Crystal  Space group  Case  Functional  Result  experiment
Ca₂FeMoSb₄  P4̄m2  at 6 GPa  DFT-PBE  computed band gap 0.00 eV  -
B1 indium antimonide  -  -  PET-OMat-S (machine-learned potential)  shear modulus (Hill average) 11.00 GPa; Young's modulus (Hill average) 30.49 GPa; elastic constant C11 99.75 GPa; elastic constant C12 16.66 GPa; elastic constant C44 2.45 GPa; Poisson's ratio (Hill average) 0.385  InSb (F-43m): shear modulus 22.1 GPa (isotropic average of measured elastic constants); InSb (sphalerite, F-43m): Poisson's ratio 0.27; InSb (zincblende, F-43m): Young's modulus 61.9 GPa (isotropic polycrystal average)
MgNiO₂  R3̄m  -  HSE03  computed band gap 4.59 eV  -
Sr₃Hf₂TaO₉  P4/mmm  -  DFT (LDA)  density of states within about 0.4 eV of the Fermi level 0.144 states/eV per atom  -